Calculated properties

crystal; symmetry; theory; remark; result; observed
Ni; -; GGA-PBEsol; -; "c12 182.4 GPa; c44 148.4 GPa; largest single-site spin moment (m_max) 0.653 Bohr magnetons; νH 0.295; vL (polycrystal) 6.276 km/s; transverse elastic wave velocity in the polycrystal 3.381 km/s"; C12 = 153 GPa (fcc), C44 = 125 GPa (single crystal, 300 K), ordered moment = 0.62 μB (for Ni, neutron scattering), Poisson's ratio = 0.31 (293 K), longitudinal speed of sound = 5700 m/s (293 K), transverse speed of sound = 3 km/s (polycrystal, 295 K)
face-centered cubic Co; -; DFT-LDA; -; "c12 211.8 GPa; c44 181.8 GPa; largest single-site spin moment (m_max) 1.614 Bohr magnetons"; "C12 = 160 GPa (298 K), C44 = 92 GPa (298 K); Co (cubic close-packed (fcc), nanocrystalline, Fm-3m): ordered moment = 1.8 μB (film, 21.6 nm, for Co, 300 K, SQUID magnetometry)"
Cu; -; GGA-PBEsol; doubtful; "c12 145.0 GPa; νH 0.341; vL (polycrystal) 5.114 km/s"; C12 = 121 GPa (fcc, single crystal, 298 K), Poisson's ratio = 0.34 (polycrystal, 295 K), longitudinal speed of sound = 5.01 km/s (approximate)
bcc Fe; Im-3m; GGA-PBE; -; "c12 152.1 GPa; c44 97.56 GPa; largest single-site spin moment (m_max) 2.162 Bohr magnetons; νH 0.313; vL (polycrystal) 6.139 km/s; transverse elastic wave velocity in the polycrystal 3.201 km/s"; C12 = 146.5 GPa (α, single crystal, 293 K, ultrasonic), C44 = 112 GPa (bcc, extrapolated to 0 K), ordered moment = 2.2 μB (for Fe, polarized neutron diffraction), Poisson's ratio = 0.293 (293 K, soft), longitudinal speed of sound = 5950 m/s (298 K, electrolytic iron), transverse speed of sound = 3240 m/s (298 K, Armco iron)